DFT results

GGA-PBE run on Ca6MnN5 [P63/mcm], neutral F interstitial, 24-atom cell finished: theoretical largest gap near EF = 0.869 eV, theoretical energy separation between the highest filled and lowest empty states = 0.000 eV
HSE03 run on Cd₃Hg₃S₂Se₄ [P3m1, trigonal] finished: theoretical largest gap near EF = 0.311 eV, theoretical energy separation between the highest filled and lowest empty states = 0.311 eV
PBE+D3 run on MgZnO₂ [P3m1, trigonal], Sb-for-Mg substitution (site 1 of 2), 1 in 8 finished: theoretical largest gap near EF = 1.016 eV, theoretical energy separation between the highest filled and lowest empty states = 0.000 eV [experimental value: Mg0.5Zn0.5O (alloy): band gap 4.5 eV (film, metastable solid solution)]
HSE06 run on HfTiO₄ [Pmc2₁, orthorhombic], neutral Hf vacancy, 24-atom cell finished: theoretical largest gap near EF = 2.529 eV, theoretical energy separation between the highest filled and lowest empty states = 1.303 eV, total spin magnetic moment of the cell = 2 Bohr magnetons, maximum site-projected spin moment = 0.938 Bohr magnetons [experimental value: HfTiO4 (orthorhombic, Pbcn): optical gap 3.42 eV (nanostructure, nanocrystalline sputtered film, allowed indirect transition, optical transmission)]
HSE06@PBE run on CdZn₂STe₂ [Cm, monoclinic], neutral Te vacancy (next to 1 Cd and 3 Zn), 36-atom cell finished: theoretical largest gap near EF = 1.783 eV, theoretical energy separation between the highest filled and lowest empty states = 1.783 eV
r²SCAN run on CdMnSe2 [Cm], neutral H interstitial, 32-atom cell finished: theoretical largest gap near EF = 1.194 eV, theoretical energy separation between the highest filled and lowest empty states = 1.194 eV
PBE+D3(BJ) run on Ca₃CdO₄ [Cmmm, orthorhombic], Cl-for-O substitution (next to 5 Ca and 1 Cd), 1 in 16 finished: theoretical largest gap near EF = 2.291 eV, theoretical energy separation between the highest filled and lowest empty states = 0.000 eV
HSEsol run on Al₃P₂As [P3m1, trigonal], Te-for-As substitution, 1 in 4 finished: theoretical largest gap near EF = 1.567 eV, theoretical energy separation between the highest filled and lowest empty states = 0.000 eV
GGA-PBE run on rock-salt SrO [Fm3̄m, cubic], neutral H in an interstitial position, 32-atom cell finished: theoretical largest gap near EF = 2.620 eV, theoretical energy separation between the highest filled and lowest empty states = 0.016 eV [experimental value: undoped SrO (NaCl type, Fm-3m): band gap 6.0 eV (approximate)]
HSEsol run on Ba2ZrTiO6 [Fm-3m], neutral O vacancy, 30-atom cell finished: theoretical largest gap near EF = 2.288 eV, theoretical energy separation between the highest filled and lowest empty states = 0.000 eV [experimental value: undoped Ba2ZrTiO6 (alloy, Pm-3m): band gap 3.3 eV (diffuse reflectance)]
r2SCAN0 run on Li₄Nb₃Mn₃Te₂O₁₆ [Cm, monoclinic], neutral O vacancy (site 2 of 12), 28-atom cell (remark: not the ground state; doubtful: the moment doesn't fit the electron count, so bands are partly filled on this k-mesh) finished: theoretical largest gap near EF = 1.177 eV, theoretical energy separation between the highest filled and lowest empty states = 0.000 eV, total spin magnetic moment of the cell = 15 Bohr magnetons, maximum site-projected spin moment = 4.583 Bohr magnetons
HSE06@PBE run on Hf2GeSiO8 [I-4], neutral Ge-on-Hf antisite (site 2 of 2), 24-atom cell finished: theoretical largest gap near EF = 3.358 eV, theoretical energy separation between the highest filled and lowest empty states = 3.358 eV
HSE06@PBE run on 2H-ZnSe finished: theoretical largest gap near EF = 2.400 eV, theoretical energy separation between the highest filled and lowest empty states = 2.400 eV [experimental value: band gap 2.8 eV (wurtzite, 0 K, direct)]
revPBE run on InGaO₃ [R32, rhombohedral] finished: theoretical largest gap near EF = 1.508 eV, theoretical energy separation between the highest filled and lowest empty states = 1.508 eV [experimental value: InGaO3 (β-Ga2O3 type, C2/m): band gap 3.3 eV (approximate)]
GFN1-xTB (tight binding) run on GeSi₅N₈ [Pm, monoclinic], neutral N vacancy (site 3 of 8), 42-atom cell (remark: doubtful) finished: theoretical largest gap near EF = 1.311 eV
HSE06@PBE run on Sn₃GeO₈ [Cmmm, orthorhombic], neutral O vacancy (site 3 of 3), 24-atom cell finished: theoretical largest gap near EF = 1.907 eV, theoretical energy separation between the highest filled and lowest empty states = 1.907 eV
RPBE run on Ge₃Si [P3m1, trigonal], neutral Si-on-Ge antisite (site 6 of 6), 32-atom cell finished: theoretical largest gap near EF = 0.351 eV, theoretical energy separation between the highest filled and lowest empty states = 0.351 eV
HSE06 run on MoSTe, Bi-for-Te substitution in a sheet, 1 in 12 finished: theoretical largest gap near EF = 1.140 eV, maximum site-projected spin moment = 0.084 Bohr magnetons
r²SCAN run on In₅P₃As₂ [Cm, monoclinic], neutral P vacancy (site 2 of 3), 30-atom cell (remark: doubtful: the moment doesn't fit the electron count, so bands are partly filled on this k-mesh) finished: theoretical largest gap near EF = 0.696 eV, theoretical energy separation between the highest filled and lowest empty states = 0.000 eV [experimental value: In5P3As2 (alloy, F-43m): band gap 0.93 eV (film, 4 K, photoluminescence)]
HSE06@PBE run on SiO₂ [I4̄, tetragonal], neutral O vacancy (site 1 of 2), 36-atom cell finished: theoretical largest gap near EF = 6.884 eV, theoretical energy separation between the highest filled and lowest empty states = 6.884 eV [experimental value: undoped SiO2 (phase not stated): band gap 8.8 eV]
PBE+D2 run on CaF2 [Fm-3m] finished: theoretical largest gap near EF = 7.132 eV, theoretical energy separation between the highest filled and lowest empty states = 7.132 eV [experimental value: band gap 12.1 eV]
HSEsol run on HfZrGeTiO₈ [I4̄, tetragonal] finished: theoretical largest gap near EF = 4.886 eV, theoretical energy separation between the highest filled and lowest empty states = 4.886 eV
PBE+U run on MgCdZnO3 [P3m1] finished: theoretical largest gap near EF = 0.618 eV, theoretical energy separation between the highest filled and lowest empty states = 0.618 eV
r²SCAN run on Cs₂SeBr₆ [Fm3̄m, cubic], Ba-for-Cs substitution, 1 in 8 finished: theoretical largest gap near EF = 1.948 eV, theoretical energy separation between the highest filled and lowest empty states = 0.000 eV
B3LYP run on MgNiO₂ [C2/m, monoclinic], neutral H in an interstitial position, 24-atom cell (remark: doubtful) finished: theoretical largest gap near EF = 2.443 eV, theoretical energy separation between the highest filled and lowest empty states = 2.443 eV, total spin magnetic moment of the cell = 9 Bohr magnetons, maximum site-projected spin moment = 1.714 Bohr magnetons
PBE+D3(BJ) run on MgIn2S4 [I41/amd] finished: theoretical largest gap near EF = 1.827 eV, theoretical energy separation between the highest filled and lowest empty states = 1.827 eV
r²SCAN run on θ-Al₂O₃ [C2/m, monoclinic], neutral O vacancy (site 2 of 3), 60-atom cell finished: theoretical largest gap near EF = 4.194 eV, theoretical energy separation between the highest filled and lowest empty states = 4.194 eV [experimental value: undoped Al2O3 (θ, C2/m): band gap 7.4 eV]
GGA-PBEsol run on cubic BaSnO₃, La-for-Ba substitution, 1 in 8 finished: theoretical largest gap near EF = 0.755 eV, theoretical energy separation between the highest filled and lowest empty states = 0.000 eV [experimental value: undoped BaSnO3 (cubic perovskite, Pm-3m): band gap 2.95 eV (single crystal, optical transmission)]
rSCAN run on SrPbTi₂O₆ [Pmm2, orthorhombic], N-for-O substitution (site 4 of 4), 16.7% N (remark: doubtful) finished: theoretical largest gap near EF = 0.788 eV [experimental value: Pb0.5Sr0.5TiO3 (alloy): optical gap 3.55 eV (film)]
r2SCAN+rVV10 run on CaC₂ [I4/mmm, tetragonal] finished: theoretical largest gap near EF = 1.560 eV, theoretical energy separation between the highest filled and lowest empty states = 1.560 eV
HSE06@PBE run on HfSi₃O₈ [C2/m, monoclinic], neutral Hf-on-Si antisite (site 1 of 2), 24-atom cell finished: theoretical largest gap near EF = 6.256 eV, theoretical energy separation between the highest filled and lowest empty states = 6.256 eV
GGA-PBE run on Li₂TaNbO₆ [R3̄, rhombohedral], W-for-Nb substitution, 1 in 4 finished: theoretical largest gap near EF = 2.561 eV, theoretical energy separation between the highest filled and lowest empty states = 0.000 eV